Computed values

crystal; space group; system; measured; method; remark; result
rhombohedral LaZrN2; R-3m, No. 166; -; -; DFT-PBEsol; -; mean atomic volume 14.3 Å³ per atom
rhombohedral VCo3Ge3Si; R3, No. 146; -; -; DFT-HSE06; doubtful: it includes the strain energy of another functional's geometry; heat of formation 0.02 eV atom⁻¹
triclinic Ag2CuPO4; P1, No. 1; -; -; SevenNet-l3i5 (machine-learned potential); -; lowest optical-branch frequency at the BZ center (negative for an imaginary mode) 52.48 1/cm
orthorhombic Y7Ni2TeSe; Imm2, No. 44; ε_[001] = -0.5%, uniaxial; -; DFT-r2SCAN; -; "strain energy E_s 0.125 meV/atom; uniaxial stress (tension positive) -0.348 GPa"
Ti5In3; Cmmm; -; -; DFT-PBEsol; -; "a-axis length 8.349 angstrom; lattice constant b 8.404 angstrom; lattice constant c 4.108 angstrom; theoretical density 6.726 g/cm3; avg. NN distance r_NN 2.883 angstrom"
L10 FeNi; P4/mmm, No. 123; -; -; PBEsol+DMFT; -; "largest long-lived d-shell local moment in the paramagnetic state 2.058 Bohr magnetons; max. instantaneous d moment 2.490 Bohr magnetons"
Y3SiN; Cmcm; +1% biaxial strain in the (001) plane; -; DFT-r2SCAN; -; "DOS within ~0.2 eV of E_F 0.808 states/eV per atom; strain energy E_s 2.144 meV/atom; average in-plane normal stress (+ tensile, − compressive) 1.647 GPa"
Be8HfTi3; Fmmm; -; -; PET-MAD-S 1.6 (machine-learned potential); -; mean atomic volume 11.9 Å³ per atom
tetragonal MgLaYAl; P42/mmc, No. 131; -; -; revTPSS; doubtful: it includes the strain energy of another functional's geometry; energy relative to the F-43m ordering 19.40 meV/atom
monoclinic AgInSn; C2/m, No. 12; under uniaxial strain of +2% in the [001] direction, other dimensions fixed; -; DFT-HSE06; doubtful: it relaxed to a cell whose proportions differ from the given one's by over 8%; calculated bandgap energy 0.00 eV
trigonal HgCuBrI; P3m1, No. 156; -; -; PET-OMat-S (machine-learned potential); without LO-TO splitting; ω_max(Γ) 187 1/cm
orthorhombic WTe2; Cmce, No. 64; lattice fixed to that of MnTe2; -; rev-vdW-DF2; -; "reflectivity R(λ = 589 nm) 38.45 %; real part of the complex refractive index at 589 nm 2.489; 589 nm extinction coefficient 2.001; real part of the complex refractive index at 193 nm 1.679; 193 nm extinction coefficient 2.395"
MnFeRhGe; F-43m; -0.8% biaxial strain in the (111) plane; -; DFT (LDA); -; μ_orb of the most magnetic element 0.037 Bohr magnetons
gamma-GaSe; R3m; +0.5% uniaxial strain along [11-20]; unstrained GaSe (R3m): band gap = 2.0 eV; r2SCANh; -; calculated smallest direct gap 1.928 eV
cubic MoO2; Fm-3m, No. 225; -; -; RPA@r2SCAN; -; energy per atom referenced to the Pa-3 structure -99.01 meV/atom
scheelite-type BaMoO4; -; -; volume = 16.67 Å³/atom (298 K, diffraction); DFT-PBEsol; -; mean atomic volume 16.3 Å³ per atom
monoclinic C14H4Se12; P21, No. 4; -; -; mTASK; -; m_e* 3.23 mₑ
monoclinic Sn4Hg2S3Te3; Pm, No. 6; -; -; HLE17; -; calculated bandgap energy 0.93 eV
monoclinic SnReS4; C2/m, No. 12; P = 6 GPa; -; DFT-HSE06; -; net magnetic moment μ 0.21 μB per atom
monoclinic Ba2InGaO5; Cm, No. 8; +0.5% (001) biaxial strain; -; DFT-PBEsol; -; "strain energy E_s 0.309 meV/atom; average in-plane normal stress (+ tensile, − compressive) 0.757 GPa"
Fe2Ir5; Immm; -; -; MACE-MPA-0 (machine-learned potential); "not the ground state; without LO-TO splitting"; ω_max(Γ) 211 1/cm
rhombohedral TaTiNbW4Cr; R-3m, No. 166; ordered R-3m structure with 0% unlike-atom pairs; -; HSE12s; -; DOS within ~0.4 eV of E_F 0.673 states/eV per atom
IrAg2CuAl4; P3m1; -; -; r2SCAN-L; -; DOS within ~0.2 eV of E_F 0.226 states/eV per atom
cubic PtCuGaAl; F-43m, No. 216; -; -; PET-OMat-S (machine-learned potential); -; mean atomic volume 14.3 Å³ per atom